Computed values

crystal; space group; case; theory; result; expt.
InVO4; P-1; -; r2SCAN+rVV10; theoretical bandgap 3.60 eV; -
ScAsO3; R-3, no. 148; -; r2SCAN+rVV10; "E_ST (hole) 0.44 eV; ε_STH − ε_VBM 1.59 eV"; -
monoclinic Dy2O3; -; -; DFT-r2SCAN; V/N 13.7 Å³/atom; Dy2O3 (Ia-3): volume 15.01 Å³/atom (diffraction)
thallium lutetium fluoride (TlLuF6); R-3, no. 148; -; DFT-HSE06; theoretical bandgap 5.79 eV; -
ordered Ba0.75Sr0.25HfO3; I4/mmm, no. 139; -; DFT-HSE06; theoretical bandgap 5.21 eV; -
AlAsO4; P-421m, no. 113; -; DFT-r2SCAN; net magnetization 0.00 μB/atom; -
Mo2BC; Cmcm; (010) surface; RPBE; RPBE adsorption energy of C 2.80 eV; -
LuNi3Rh3As4; P-6m2; -; DFT-r2SCAN; bulk modulus 179 GPa; -
In2Ge2S5; P-3m1; -; r2SCAN+rVV10; formation energy -0.49 eV atom⁻¹; -
LaThB4C2; R-3m; -; DFT-r2SCAN; formation energy -0.57 eV atom⁻¹; -
CsBa3HfTa2O9(BO3); P4bm; -; DFT-HSE06; theoretical bandgap 3.05 eV; -
(0001)-oriented WSiP3 surface; P-3m1, no. 164; -; DFT-r2SCAN; specific surface energy 0.03 J/m^2; -
Mg3Ge2Se2; R-3m; (10-14) surface; r2SCAN+rVV10; specific surface energy 0.63 J/m^2; -
Co5Pt4 intermetallic; P4/mmm, no. 123; -; DFT-r2SCAN; formation energy -0.12 eV atom⁻¹; -
FeAsO4; Pnma; -; r2SCAN+U; "rigidity modulus 44 GPa; elastic modulus 107 GPa"; -
MnRuAl2 intermetallic; Fm-3m, no. 225; -; OFR2; "max. atomic moment 2.78 Bohr magnetons; saturation magnetic polarisation J_s 0.00 T; abs(P(E_F)) 0.00 %; min(E_non-FM) − E_FM -33 meV per magnetic atom"; -